How well do first-principles methods describe beta-BaMo2TeO9?

Volume: calculated: r²SCAN+rVV10 13.83 Å³/atom; r²SCAN 14.17 Å³/atom | lab: 14.07 Å³/atom (293 K, diffraction); 14.02 Å³/atom (293 K, diffraction)